* VTi$_{2}$C$_{3}$ (I4/mmm, no. 139): PET-MAD-S 1.6 (machine-learned potential) bulk modulus 239 GPa
* MoTaNb (I4mm, no. 107): r2SCAN meta-GGA resistivity from phonons at 300 K (in the basal plane) 9.983 μΩ cm, resistivity from phonons at 300 K (along c) 16.96 μΩ cm, electron-phonon coupling constant λ 0.539, electrons' mean free path at 300 K 6.908 nm
* AlBN$_{2}$ (R3m, no. 160): GW (G0W0 from PBE) calculated smallest direct gap 5.504 eV
* Mo$_{2}$NbTa (P2/m, no. 10): optB86b-vdW formation energy -0.1 eV/atom
* ZnMgO$_{2}$ (P3m1, no. 156), uniaxial [0001] strain of +3%: rigid-ion Morse (force field) energy relative to the unstrained cell 2.759 meV/atom, uniaxial stress, positive in tension 2.748 GPa
* NiAs-type NiS, uniaxial [1$\bar{1}$00] strain of -1.6%: DFT (PBEsol) lattice constant a 3.374 Å, lattice constant c 5.087 Å, density 5.929 g/cm³, mean distance to the nearest neighbour 2.318 Å, shortest distance from Ni to its first shell of neighbours 2.318 Å, longest distance from Ni to its first shell of neighbours 2.544 Å [measured: unstrained NiS (NiAs type, P63/mmc): a = 3.439, c = 5.348 Å, density = 5.5 g/cm³]
* NaN$_{3}$ (R$\bar{3}$m, no. 166), uniaxially strained by +3% along [11$\bar{2}$0], zero transverse strain: PBEsol+D3(BJ) hole mass (harmonic mean over directions) 2.362 m_e
* w-BN (P6$_{3}$mc, no. 186): DFT (PBEsol) lowest optical phonon at the zone centre (negative if imaginary) 468.0 cm⁻¹, mean lattice thermal conductivity at 300 K 722.1 W/(m K), lattice thermal conductivity across the c axis at 300 K 738.5 W/(m K), lattice thermal conductivity along the c axis at 300 K 689.5 W/(m K), mean lattice thermal conductivity at 300 K with a single isotope of each element 1343 W/(m K) [measured: BN (P63/mmc): thermal conductivity = 4.8 W/(m K) (along c, 295 K, time-domain thermoreflectance); BN (cubic, F-43m): thermal conductivity = 6 W/(cm K) (300 K); BN (h-BN, P63/mmc): thermal conductivity = 602 W/(m K) (in the basal plane, 298 K, trilayer, uncertainty 247)]
* HfMoN2 (P-6m2), on the lattice of HfNbN2: PET-OMAD-S (machine-learned potential) lowest optical phonon at the zone centre (negative if imaginary) 102.5 cm⁻¹
* AlRu$_{2}$Ta$_{3}$ (P4/mmm, no. 123): DFT-LDA volume 16 Å³/atom
* antifluorite Na$_{2}$S (Fm$\bar{3}$m, no. 225), 3 GPa: PBE+D3(BJ) calculated smallest direct gap 2.935 eV
* NiLuBC (P4/nmm, no. 129): MACE-MPA-0 (machine-learned potential) volume 11 Å³/atom
* HfTiCO (P4/mmm, no. 123): SevenNet-0 (machine-learned potential) shear modulus (Hill average) 95.08 GPa, Young's modulus (Hill average) 251.7 GPa, elastic constant C11 354.8 GPa, elastic constant C12 234.1 GPa, elastic constant C13 123.9 GPa, elastic constant C33 468.7 GPa
* Sr$_{3}$BaS$_{4}$ (Pm$\bar{3}$m, no. 221): DFT (PBEsol) bulk modulus 51 GPa
* ZnCdSeTe (R3m, no. 160): DFT (PBEsol) density 5.680 g/cm³, mean distance to the nearest neighbour 2.587 Å, lattice constant a 4.273 Å, lattice constant c 21.31 Å, mean distance from the Cd site to its 4 nearest neighbours 2.713 Å
* zinc blende CdTe, (111)-plane biaxial strain: +1.5%: PET-OMat-S+D3(BJ) (machine-learned potential) energy relative to the unstrained cell 2.992 meV/atom, mean in-plane stress, positive in tension 0.983 GPa
* C (Fd$\bar{3}$m, no. 227), 9 GPa: DFT (PBEsol) shear modulus (Hill average) 544.0 GPa, Young's modulus (Hill average) 1187 GPa, elastic constant C11 1114 GPa, elastic constant C12 167.8 GPa, elastic constant C44 597.2 GPa [measured: C (cubic, Fd-3m) at ambient pressure: C11 = 1076.4 GPa (298 K), C12 = 125 GPa (single crystal); C (diamond, Fd-3m) at ambient pressure: shear modulus = 520 GPa, Young's modulus = 1000 GPa (type IIa), C44 = 576 GPa (300 K)]
* AlGaN$_{2}$ (P3m1, no. 156), (11$\bar{2}$0)-plane biaxial strain: +1%: DFT (PBEsol) calculated band gap 2.6 eV
* zinc blende FeN (F$\bar{4}$3m, no. 216): DFT (PBEsol) (remark: without LO-TO splitting) highest zone-center phonon 661 cm-1
* Al$_{3}$CuIr (P3m1, no. 156): DFT (PBEsol) resistivity from phonons at 300 K (in the basal plane) 6.593 μΩ cm, resistivity from phonons at 300 K (along c) 11.11 μΩ cm, electron-phonon coupling constant λ 0.182, electrons' mean free path at 300 K 23.57 nm
* Zn$_{2}$MgO$_{3}$ (I4/mmm, no. 139): PET-OMat-S (machine-learned potential) volume 10 Å³/atom
* K3NaI4 (Pm-3m): DFT (PBEsol) density 3.324 g/cm³, mean distance to the nearest neighbour 3.433 Å, lattice constant a 6.866 Å, mean distance from Na to its 6 nearest neighbours 3.433 Å, mean distance from K to its 6 nearest neighbours 3.433 Å
* HfZrC$_{2}$ (P$\bar{6}$m2, no. 187), in the unit cell of ZrWC$_{2}$: DFT-LDA calculated band gap 0.0 eV
* half-Heusler PtHfGe: DFT-LDA (remark: without LO-TO splitting) highest zone-center phonon 186 cm-1
* InGaAlP3 (Imm2): DFT (PBEsol) (remark: without LO-TO splitting) highest zone-center phonon 426 cm-1
* LaZn3 (Pm-3m): rev-vdW-DF2 (remark: doubtful) mean Fermi velocity 3.192 10⁵ m/s
* NbWC (R3m, no. 160), in the unit cell of WMoC: r2SCAN meta-GGA density of states within about 0.2 eV of the Fermi level 0.544 states/eV per atom, mean Fermi velocity 5.570 10⁵ m/s
* SnKAs (P6$_{3}$mc, no. 186): PET-OMAD-S (machine-learned potential) bulk modulus 27 GPa
* TiRuPtSi2 (I-4m2): PET-OMat-S (machine-learned potential) (remark: without LO-TO splitting) highest zone-center phonon 566 cm-1
* O3-NaScO2 (R-3m), +1% biaxial strain in the (0001) plane: DFT (PBE) electron effective mass 1.19 m_e
* ZrHf$_{2}$CN$_{2}$ (P3m1, no. 156): DFT (PBEsol) calculated band gap 0.0 eV
* 1T-PdTe$_{2}$: PET-OMAD-S (machine-learned potential) bulk modulus 76 GPa [measured: bulk modulus = 62.9 GPa (trigonal layered CdI2-type, powder, 300 K, high-pressure XRD)]